HSE predicts that LaPdPtGe2 in C2 has a DOS near EF (about ±0.4 eV) of 0.399 states/eV per atom.

GW (G0W0@PBE) predicts that AlInPAs in Pmm2 has a calculated band gap of 1.70 eV.

AM05 predicts that TiW3C2N2 in P3m1 (remark: doubtful: it includes the strain energy of another functional's geometry) has a formation energy from the elements of -0.52 eV atom⁻¹.

SevenNet-l3i5 (machine-learned potential) gives Mo₂VC₂ in R3̄m a polycrystalline shear modulus in the Voigt-Reuss-Hill approximation of 86.14 GPa, a Hill-averaged Young's modulus of 233.2 GPa, an elastic tensor component C11 of 371.0 GPa, an elastic tensor component C12 of 186.2 GPa, an elastic tensor component C13 of 220.8 GPa and an elastic tensor component C33 of 404.8 GPa.

optB88-vdW predicts that Au₄AgCu₃Hf₄Mg₄ in P4̄3m has a DOS near EF (about ±0.4 eV) of 0.468 states/eV per atom.

rVV10 predicts that C8H14O6Te2 in P-1 has a lowest zone-center optical phonon frequency (negative if imaginary) of 49.53 cm-1.

SCAN+rVV10 gives ordered Hg₀.₂₅Zn₀.₇₅Se in P4̄m2 a V/N of 23.9 Å³ per atom.

GGA-PBEsol predicts that CoMnCsCl₆ in P312 has a net spin moment of 0.56 μ_B/atom.

PET-OMAD-S (machine-learned potential) predicts that PtV₃B₄ in Pmmm has a lowest zone-center optical phonon frequency (negative if imaginary) of 115.0 cm-1.

HSEsol gives W in Im3̄m (-1% uniaxial strain along [110]) a calculated band gap of 0.00 eV. Experiment gives unstrained W (Im-3m) a band gap of 0 eV (a metal, no gap).

PET-OMat-S (machine-learned potential) predicts that ordered Sr₀.₈Ca₀.₂S in I4/mmm has a polycrystalline shear modulus in the Voigt-Reuss-Hill approximation of 33.16 GPa, a Hill-averaged Young's modulus of 81.51 GPa, an elastic tensor component C11 of 92.06 GPa, an elastic tensor component C12 of 37.66 GPa, an elastic tensor component C13 of 20.44 GPa and an elastic tensor component C33 of 110.0 GPa.

r²SCAN gives PbTiP2O8 in C2/m (remark: doubtful) an electron band mass of 2.16 m₀.

GGA-PBEsol predicts that CdCu₂GeSe₃Te in Cm has a V/N of 23.9 Å³ per atom.

optB88-vdW gives RuBaAs in P4/nmm a V/N of 28.7 Å³ per atom.

MACE-MPA-0 (machine-learned potential) predicts that Ru₄ZrLu₃ in C2/m has a lowest zone-center optical phonon frequency (negative if imaginary) of 53.64 cm-1.

r2SCAN+D3(BJ) predicts that V2CO in P63/mmc has a V/N of 9.0 Å³ per atom.

r²SCAN predicts that TaTiCo2 in Pmmm (Pmmm order) has a calculated band gap of 0.00 eV.

r²SCAN predicts that W₄Ta₃Hf in P4/mmm has a DOS near EF (about ±0.2 eV) of 0.918 states/eV per atom.

GGA-PBEsol gives CrNb₃C₂N₂ in P3m1 (spins alternating (0001) planes) a V/N of 10.2 Å³ per atom.

HSE06+BSE gives m-HfO₂ (+4.5% shear strain between [010] and [001]) a n at 589 nm including e–h interaction of 2.221. When HfO2 (monoclinic, P21/c) is measured, the refractive index is 2.01 (film, at 550 nm, spectroscopic ellipsometry).

HSE06+D3(BJ) predicts that TeSe₂ in C2 has a formation energy from the elements of -0.01 eV atom⁻¹.

r2SCAN+rVV10 gives Cd3MgS2Te2 in R3m a harmonic mean of the directional hole effective masses of 0.310 m₀.

r²SCAN predicts that Bi₂S₂Se in Immm has a formation energy from the elements of -0.37 eV atom⁻¹.

HSE predicts that BiSnInMg in P4mm has a DOS near EF (about ±0.2 eV) of 0.387 states/eV per atom and an average Fermi velocity of 10.78 10⁵ m/s.

r²SCAN predicts that A15 Nb₃Si in Pm3̄n (+2.4% biaxial strain in the (111) plane) has a lattice parameter along the a axis of 5.138 Å, a ρ_calc of 7.525 g/cm3, a mean distance to the closest neighbouring atom of 2.641 Å, a smallest first-neighbour distance of niobium of 2.569 Å, a distance from Nb to its farthest first-shell neighbor of 3.243 Å and an out-of-plane strain ε⊥ for the (111) orientation of -2.367 %. In the lab, unstrained Nb3Si (Ni3P type) shows a density of 7.3 g/cm³. In the lab, unstrained Nb3Si (Pm-3n) shows a = 5.091 Å (X-ray diffraction).

rev-vdW-DF2 predicts that CaS₂C₂O₆F₆ in R3̄ has a calculated band gap of 6.45 eV.

r2SCAN+D4 gives C₁₀H₄As₂S₂ in P2₁/c an electron band mass of 2.44 m₀.

PET-OMAD-S (machine-learned potential) predicts that KSb in P2₁/c has a V/N of 37.2 Å³ per atom. In the lab, it shows a volume of 37.95 Å³/atom (diffraction).

rev-vdW-DF2 predicts that SnAl₄SiTe₂ in I4̄ has a calculated band gap of 0.98 eV.

WC predicts that Nb₂Ti₃C₄ in C2/m (-3.6% biaxial strain in the (010) plane) has a calculated band gap of 0.00 eV.

EAM (force field) gives WMoCo in P3m1 a polycrystalline shear modulus in the Voigt-Reuss-Hill approximation of 45.30 GPa, a Hill-averaged Young's modulus of 123.0 GPa, an elastic tensor component C11 of 221.6 GPa, an elastic tensor component C12 of 108.1 GPa, an elastic tensor component C13 of 92.34 GPa and an elastic tensor component C33 of 266.2 GPa.

PET-OMat-S (machine-learned potential) gives HfPbN₂ in P4/nmm a formation energy from the elements of -0.79 eV atom⁻¹.